Simulation summary

Compound, Space group, System, Theory, Volume [Å³/atom], measured
FePt, "Amm2, No. 38", -, r²SCAN, 14.0, FePt (P4/mmm): volume = 13.80 Å³/atom (diffraction)
F6Li2Si, "P-31m, No. 162", -, SevenNet-0+D3(BJ) (machine-learned potential), 9.1, -
BiSSbSeTe, "Cm, No. 8", ε_biax = +1% in the (100) plane, rVV10, 30.6, -
Ta2W7, "P-3m1, No. 164", -, r²SCAN-L, 16.5, -
AuNi2Zn, "I-4m2, No. 119", -, r²SCAN, 12.8, -
Lu3MgN, "Pm-3m, No. 221", -, GGA-PBEsol, 20.5, -
CuAu-ordered GaInP2, -, -, r²SCAN, 22.9, -
Au3In, "Pmm2, No. 25", -, r²SCAN+rVV10+SOC, 18.2, Au3In (Pmmn): volume = 17.98 Å³/atom (diffraction)
CrTa5, "C2/m, No. 12", -, r²SCAN, 17.0, -
Al2AsGaInP3, "Cm, No. 8", -, r²SCAN, 22.2, -
RuO2, P42/mnm, -, GFN1-xTB (tight binding), 10.6, volume = 10.45 Å³/atom (diffraction)
PbB2SnO6, R-3, +2% uniaxial strain along [0001], GGA-PBEsol, 12.2, -